formula, space group, functional, result, observed
Mn2SiO3(OH)2·H2O, #29, r²SCAN+U+rVV10, average Bader volume per Mn atom 10.1 Å³; average Bader volume per H atom 1.8 Å³; average Bader volume per Si atom 2.8 Å³; average Bader volume per O atom 15.1 Å³, -
Mg3SnSe4, #121, r²SCAN+rVV10, 5s orbital population per Sn atom (occupied states) 2.0; barycentre of the filled part of the Sn 5s band referenced to the valence band edge E_v -5.95 eV; 5p orbital population per Sn atom (occupied states) 1.7; 4p orbital population per Se atom (occupied states) 5.2; barycentre of the filled part of the Se 4p band referenced to the valence band edge E_v -3.17 eV, -
K2AuTeO6, #12, r²SCAN, site-projected magnetic moment of Au 0.13 Bohr magnetons, -
YNiRu2C, #123, r²SCAN, nearest-neighbour Ni–C distance 1.96 Å; nearest-neighbour Ru–C distance 2.08 Å; nearest-neighbour Y–Ru distance 2.86 Å, -
SrY2RhO6, #14, r²SCAN, 4d orbital population per Y atom (occupied states) 1.2; barycentre of the filled part of the Y 4d band referenced to the valence band edge E_v -3.49 eV; 4d orbital population per Rh atom (occupied states) 6.9; barycentre of the filled part of the Rh 4d band referenced to the valence band edge E_v -3.18 eV; 2p orbital population per O atom (occupied states) 5.0; barycentre of the filled part of the O 2p band referenced to the valence band edge E_v -3.01 eV, -
MgPdPt3, #11, r²SCAN, mean atomic volume 15.3 Å^3/atom, -
UV2O8, Pnma, r²SCAN, mean atomic volume 16.8 Å^3/atom, volume 15.90 Å³/atom (diffraction)
Sc8BiSb5, I-4, r²SCAN, E_form -0.97 eV/atom, -